[r2SCAN] YSc2InN4 [Cmmm, #65], +0.5% (001) biaxial strain: energy difference ΔE with respect to the unstrained lattice = 0.689 meV atom⁻¹, half-trace of the in-plane stress tensor (compression negative) = 2.045 GPa
[r2SCAN+rVV10] IrNiCuAl [F-43m, #216]: volume = 12.2 Å3/atom
[M05-2X] MgCdO2 [R3m, #160]: calculated minimum vertical band gap = 5.247 eV
[PBEsol] KNaLi2Be4P4 [C2/m]: lowest optical phonon frequency at Γ (imaginary shown as negative) = 102.2 cm⁻¹, average high-frequency dielectric constant = 8.343, static refractive index n(0) averaged over directions = 2.888
[PBE0] Mg2ZnO3 [I4/mmm, #139], +2.4% uniaxial strain parallel to [110]: calculated bandgap energy = 4.98 eV
[SCAN+rVV10] CaGaN [P42/mmc, #131]: volume = 16.7 Å3/atom [experimental value: CaGaN (P4/nmm): volume = 16.05 Å³/atom (diffraction)]
[LDA] SrPd2Si2 [I4/mmm, #139]: volume = 17.6 Å3/atom
[PET-OMAD-S (machine-learned potential)] chalcopyrite ZnGeAs2 (remark: without LO-TO splitting): top zone-centre optical mode = 266 cm⁻¹ [experimental value: highest zone-centre phonon = 276 cm⁻¹ (room-temperature micro-Raman)]
[MACE-MPA-0 (machine-learned potential)] Ni9Cu2Ag [C2/m, #12]: polycrystalline transverse sound velocity = 2.858 km/s, θD from elastic constants = 419.9 K
[HISS] MgZn6Se6Te [R3m]: calculated minimum vertical band gap = 1.671 eV
[PBEsol] Cs2SI4 [I4/mmm, #139] (remark: without LO-TO splitting): top zone-centre optical mode = 206 cm⁻¹
[r2SCAN+D3(BJ)-ATM] Ba2AuO2Br [R-3m]: conduction-band effective mass = 0.64 m_0
[r2SCAN+SOC] SrPdAl3 [Fmm2, #42]: volume = 20.9 Å3/atom
[PET-OMat-S (machine-learned potential)] PtCo3 [Pm-3m, #221]: ΔHf = -0.06 eV per atom
[LDA] Hg2V2O7 [C2/m] (remark: doubtful: it includes the strain energy of another functional's geometry): ΔHf = -1.84 eV per atom
[HLE17] BaZnAsF [P4/nmm, #129]: calculated minimum vertical band gap = 0.877 eV
[rVV10] Pt3S2Se4 [P3m1], on the lattice of Sn3S2Se4: calculated minimum vertical band gap = 0.623 eV
[HISS+SOC] SrAgGaN [P4/nmm, #129], in the unit cell of SrCuGaN: calculated bandgap energy = 0.00 eV
[r2SCAN] wurtzite MgTe [P63mc]: volume = 33.7 Å3/atom [experimental value: volume = 33.00 Å³/atom (diffraction)]
[LDA] In2Ga2PSb3 [R3m, #160]: electronic density of states near the Fermi level (within about 0.2 eV) = 0.035 states/eV per atom
[PET-OMAD-S (machine-learned potential)] ZnCd3Te3Se [R3m]: lowest optical phonon frequency at Γ (imaginary shown as negative) = 34.50 cm⁻¹
[mTASK] In7PAs6 [R3m, #160]: calculated bandgap energy = 0.71 eV
[AM05+SOC] TaRu5Si4 [P4/mmm, #123], at a pressure of 8 GPa: electronic density of states near the Fermi level (within about 0.2 eV) = 0.357 states/eV per atom
[r2SCAN] Al2PSb [R3m, #160]: lattice parameter along the a axis = 4.117 angstrom, cell length c = 40.52 angstrom, volumetric mass density = 3.463 g cm⁻³, mean NN distance = 2.467 angstrom, shortest center-to-vertex distance in the P coordination polyhedron = 2.370 angstrom, distance from P to its farthest first-shell neighbor = 2.475 angstrom